{"formula": "ZnO", "sg": "F-43m", "xc": "PBEsol", "remark": "without LO-TO splitting", "top zone-centre optical mode [cm-1]": 384, "expt.": "ZnO (P63mc): highest zone-centre phonon = 551.7 cm⁻¹ (single crystal, 10 K, inelastic neutron scattering)"}
{"formula": "CuPt-ordered GaInAs2", "sg": "R3m", "xc": "PBEsol+D3", "remark": "without LO-TO splitting", "top zone-centre optical mode [cm-1]": 253}
{"formula": "monoclinic Pb₂ZrTiO₆", "sg": "Cm", "xc": "PBEsol", "remark": "without LO-TO splitting", "top zone-centre optical mode [cm-1]": 715}
{"formula": "cubic perovskite BaMoO3", "sg": "Pm-3m", "case": "at 4 GPa", "xc": "r2SCAN", "remark": "without LO-TO splitting", "top zone-centre optical mode [cm-1]": 567}
{"formula": "CeRu4P12", "sg": "Im-3", "xc": "r2SCAN", "remark": "without LO-TO splitting", "top zone-centre optical mode [cm-1]": 424}
{"formula": "orthorhombic SrAg₂ZrSe₄", "sg": "Cmm2", "xc": "PBE", "remark": "without LO-TO splitting", "top zone-centre optical mode [cm-1]": 228}
{"formula": "SnGe", "sg": "Fm-3m", "xc": "LAK", "remark": "without LO-TO splitting", "top zone-centre optical mode [cm-1]": 53}
{"formula": "tetragonal MgCl₂", "sg": "P4₂/mnm", "xc": "r2SCAN", "remark": "without LO-TO splitting", "top zone-centre optical mode [cm-1]": 315}
{"formula": "monoclinic Sr₄AlVO₈", "sg": "C2/m", "xc": "PET-MAD-S 1.6 (machine-learned potential)", "remark": "without LO-TO splitting", "top zone-centre optical mode [cm-1]": 715}
{"formula": "1T-TaS₂", "sg": "P3̄m1", "xc": "r2SCAN+rVV10", "remark": "without LO-TO splitting", "top zone-centre optical mode [cm-1]": 380, "expt.": "TaS2 (2H, P63/mmc): highest zone-centre phonon = 400 cm⁻¹ (Raman spectroscopy)"}
{"formula": "alpha-Rh₂O₃", "case": "(0001) plane strained biaxially by +1.6%", "xc": "PBE", "remark": "without LO-TO splitting", "top zone-centre optical mode [cm-1]": 572}
{"formula": "monoclinic ZrGeO₄", "sg": "P2₁", "xc": "rigid-ion Morse (force field)", "remark": "doubtful: it relaxed to a cell whose proportions differ from the given one's by over 8%; without LO-TO splitting", "top zone-centre optical mode [cm-1]": 922, "expt.": "ZrGeO4 (I41/a): highest zone-centre phonon = 802 cm⁻¹ (powder, Raman spectroscopy)"}
{"formula": "Mg2TiO4", "sg": "P-3m1", "xc": "rigid-ion Morse (force field)", "remark": "without LO-TO splitting", "top zone-centre optical mode [cm-1]": 832, "expt.": "Mg2TiO4 (alloy, Fd-3m): highest zone-centre phonon = 728 cm⁻¹ (Raman spectroscopy)"}
{"formula": "HfSi7C8", "sg": "P3m1", "xc": "PET-OMAD-S (machine-learned potential)", "remark": "without LO-TO splitting", "top zone-centre optical mode [cm-1]": 897}
{"formula": "zinc-blende CuCl", "sg": "F4̄3m", "case": "+2% axial strain in the [001] direction", "xc": "PBE+D4", "remark": "without LO-TO splitting", "top zone-centre optical mode [cm-1]": 165, "expt.": "unstrained CuCl (F-43m): highest zone-centre phonon = 173 cm⁻¹ (single crystal, 80 K, Raman)"}
{"formula": "tetragonal CeRu₂Si₂", "sg": "I4/mmm", "case": "biaxially strained by -1.5% in the (001) plane, cell otherwise fixed", "xc": "SevenNet-0 (machine-learned potential)", "remark": "without LO-TO splitting", "top zone-centre optical mode [cm-1]": 362}